DFT results

rutile VO2 [No. 136] / optB86b-vdW+U / total magnetic moment per atom: 0.3 μB/atom
Fe7Al2 [P-3m1], +1.2% biaxial strain in the (0001) plane / GGA-PBEsol / total magnetic moment per atom: 1.6 μB/atom
cubic CoFeTiSi [No. 216], (001) biaxial strain, ε_∥ = +1.5%, ε_⊥ = 0 / vdW-DF / total magnetic moment per atom: 0.2 μB/atom [experiment: unstrained CoFeTiSi (F-43m): saturation moment per atom 0.3108 μB (magnetometry)]
tetragonal Pt3Cr2 [No. 139] / DFT-LDA (remark: doubtful) / total magnetic moment per atom: 0.0 μB/atom
Fe3Ni3SbAs2 [P-62m] / PBEsol+SOC (remark: not the ground state) / total magnetic moment per atom: 0.8 μB/atom
cubic FeMn2Si [No. 216] / DFT-LDA (remark: not the ground state; doubtful) / total magnetic moment per atom: 0.5 μB/atom
tetragonal Cu8Co [No. 139] / r²SCAN+rVV10 / total magnetic moment per atom: 0.2 μB/atom
GdCuMnGe2 [I-4m2] / N12 / total magnetic moment per atom: 2.0 μB/atom
α-TiBr3 / PBEsol+SOC / total magnetic moment per atom: 0.2 μB/atom
orthorhombic PtMn [No. 51] / HSEsol (remark: not the ground state; doubtful) / total magnetic moment per atom: 2.4 μB/atom
rhombohedral AuFeF6 [No. 148] / PBEsol+SOC / total magnetic moment per atom: 0.4 μB/atom
orthorhombic PtPd2MnO6 [No. 65], ε_biax = +1.5% in the (001) plane / WC / total magnetic moment per atom: 0.4 μB/atom
tetragonal Cu4Ti3 [No. 139], [001] axis strained uniaxially by -1% / HISS / total magnetic moment per atom: 0.1 μB/atom
CrC [Fm-3m], +0.8% biaxial strain in the (110) plane / SOGGA / total magnetic moment per atom: 0.4 μB/atom
rhombohedral Co3Ti [No. 166] / r²SCAN (remark: doubtful) / total magnetic moment per atom: 0.7 μB/atom
tetragonal Fe2Mn4GeSi [No. 115], at 4 GPa / GGA-PBEsol (remark: doubtful) / total magnetic moment per atom: 0.5 μB/atom
tetragonal Co2TaMg [No. 123], ε_biax = +0.8% in the (001) plane / DFT-LDA / total magnetic moment per atom: 0.1 μB/atom
rhombohedral VMgI4 [No. 166], [11-20] axis strained uniaxially by +3.6% / r²SCAN+SOC / total magnetic moment per atom: 0.5 μB/atom
monoclinic AgNi3 [No. 12] / DFT-LDA / total magnetic moment per atom: 0.4 μB/atom
MnCu8 [I4/mmm] / DFT-LDA (remark: not the ground state) / total magnetic moment per atom: 0.4 μB/atom
tetragonal FeLiBr4 [No. 82], lattice parameters set to LiFeCl4 values / r²SCAN / total magnetic moment per atom: 0.8 μB/atom
tetragonal Al3Rh2Mn [No. 123], ε_biax = -1.5% in the (001) plane / optB88-vdW / total magnetic moment per atom: 0.4 μB/atom
Ba2ZrMnO6 [Fm-3m] / SCAN (remark: not the ground state) / total magnetic moment per atom: 0.3 μB/atom
La3FeRu2Co6 [C2/m] / r²SCAN-L / total magnetic moment per atom: 0.8 μB/atom
trigonal VInCaF6 [No. 149], ε = -2.25% along [0001], all other strain components zero / GGA-PBEsol / total magnetic moment per atom: 0.2 μB/atom
NiIr7 [Fm-3m] / optB86b-vdW / total magnetic moment per atom: 0.3 μB/atom
cubic GaNiPdTi [No. 216], lattice parameters set to TiPdNiAl values / GGA-PBEsol / total magnetic moment per atom: 0.0 μB/atom
cubic Ni [No. 223] / r²SCAN+rVV10 / total magnetic moment per atom: 0.7 μB/atom [experiment: Ni (Fm-3m): saturation moment per atom 0.6 μB (bulk)]
hexagonal MoTi2Ta2P5 [No. 187] / LDA+SOC / total magnetic moment per atom: 0.0 μB/atom
chalcopyrite AgFeSe2 [I-42d] / PBEsol+SOC / total magnetic moment per atom: 0.0 μB/atom
tetragonal CoMoTiHf [No. 99] / r²SCAN+rVV10 / total magnetic moment per atom: 0.1 μB/atom
orthorhombic Mn2LiNaCs2Te4 [No. 21] / r²SCAN+rVV10 (remark: not the ground state) / total magnetic moment per atom: 1.0 μB/atom